Computed values

| formula | space group | case | functional | remark | result | observed |
|---|---|---|---|---|---|---|
| γ-In2Se3 | #169 | - | r2SCAN | - | ΔHf -0.69 eV atom⁻¹ | In2Se3 (hexagonal): formation enthalpy = -326 kJ/mol |
| barium lanthanum copper oxide (Ba3La2Cu4O10) | #107 | - | PBEsol | the magnetic order is undecided | net magnetization 0.03 Bohr magnetons per atom | - |
| WOBr2 | Immm | - | r2SCAN+U+rVV10 | - | crystal density 6.59 g/cm3; formation energy with respect to competing phases 69 meV/atom; DOS at EF 0.10 per eV per atom | WOBr2 (phase not stated): density = 6.13 g/cm³ |
| KCa(OH)3 | #161 | - | r2SCAN+rVV10 | - | volume 12.2 Å^3/atom | - |
| Zn2(NH2)P | #5 | - | r2SCAN | - | ΔHf -0.27 eV atom⁻¹ | - |
| lithium lutetium niobium oxide (LiLu2NbO6) | #31 | - | HSE06 | - | calculated band gap 5.15 eV | - |
| SiTeS | #148 | - | r2SCAN | - | net magnetization 0.00 Bohr magnetons per atom | - |
| B2 LuCd | - | - | r2SCAN | - | crystal density 9.87 g/cm3; atomization energy per atom 3.02 eV atom⁻¹; DOS at EF 0.603 per eV per atom | - |
| sodium nickel iron oxide (Na2NiFeO4) | #10 | - | r2SCAN+U | the magnetic order is undecided | maximum local magnetic moment 3.93 μ_B; magnetization 0.85 T; magnitude of the spin polarization at the Fermi level 100 %; min(E_non-FM) − EFM 1 meV per magnetic atom | - |
| Ca2FeO3Br | #129 | - | r2SCAN+U+rVV10 | - | maximum local magnetic moment 3.76 μ_B; magnetization 0.00 T; min(E_non-FM) − EFM -224 meV per magnetic atom | - |
| Mn2PdRhTe2 | P-4m2 | - | r2SCAN | - | volume 20.1 Å^3/atom | - |
| iron titanium silicide (Fe2TiSi) | #225 | compare: mixture | LDA | - | LDA-calculated energy gap 0.32 eV | Fe2TiSi (full Heusler L2_1, Fm-3m): band gap = 0.4 eV (film, 300 K, optical absorption) |